Computed values

Cs2CuI6In in Fm-3m / PBE+D3 (remark: without LO-TO splitting) / ω_max(Γ) 120 1/cm
MgZnO2 in P-4m2, +1% biaxial strain in the (001) plane / GGA-PBE (remark: without LO-TO splitting) / ω_max(Γ) 515 1/cm
AlAs5Ga7N3 in Cm / MACE-MPA-0 (machine-learned potential) (remark: without LO-TO splitting) / ω_max(Γ) 543 1/cm
AgLi in Pm-3m, constrained to the ScAg lattice / PET-OMat-S (machine-learned potential) (remark: without LO-TO splitting) / ω_max(Γ) 207 1/cm
La2MnTiO6 in P4/mmm / CHGNet 0.3.0 (machine-learned potential) (remark: without LO-TO splitting) / ω_max(Γ) 701 1/cm
rock-salt aluminum nitride / MACE-MPA-0 (machine-learned potential) (remark: without LO-TO splitting) / ω_max(Γ) 412 1/cm [measured: AlN (F-43m): highest zone-centre phonon 646 cm⁻¹ (film, infrared spectroscopic ellipsometry)]
sodium bismuth sulfide in R-3m, ε_biax = +0.8% in the (0001) plane / GGA-PBEsol (remark: without LO-TO splitting) / ω_max(Γ) 249 1/cm
Au2Br3Cs in Cmcm / PET-OMat-S (machine-learned potential) (remark: without LO-TO splitting) / ω_max(Γ) 188 1/cm
Mg5O7Zn2 in C2/m, uniaxial strain ∥ [010]: +1.5% / r²SCAN (remark: without LO-TO splitting) / ω_max(Γ) 595 1/cm
silver(II) oxide in P4_2/mmc / r²SCAN (remark: without LO-TO splitting) / ω_max(Γ) 469 1/cm
wurtzite indium nitride in P6_3mc, ε_biax = -0.75% in the (11-20) plane / GGA-PBEsol (remark: without LO-TO splitting) / ω_max(Γ) 566 1/cm [measured: InN (F-43m): highest zone-centre phonon 457 cm⁻¹ (film, Raman scattering)]
CuAu-ordered GaInSb2 in P-4m2, ε_biax = +1% in the (001) plane / LDA (remark: without LO-TO splitting) / ω_max(Γ) 200 1/cm
Ba3Al2ZrO8 in Cm / SevenNet-0 (machine-learned potential) (remark: without LO-TO splitting) / ω_max(Γ) 718 1/cm
magnesium metasilicate in C2/m, uniaxial strain ∥ [010]: +2.25% / r²SCAN+D3(BJ)-ATM (remark: without LO-TO splitting) / ω_max(Γ) 1049 1/cm [measured: unstrained MgSiO3 (R-3): highest zone-centre phonon 802 cm⁻¹ (powder, 293 K, Raman spectroscopy)]
sodium oxide in Pn-3m, constrained to the Ag2O lattice / r²SCAN (remark: without LO-TO splitting) / ω_max(Γ) 566 1/cm
GeSi11 in Pmm2, uniaxial strain ∥ [010]: +1% / MACE-MPA-0 (machine-learned potential) (remark: without LO-TO splitting) / ω_max(Γ) 415 1/cm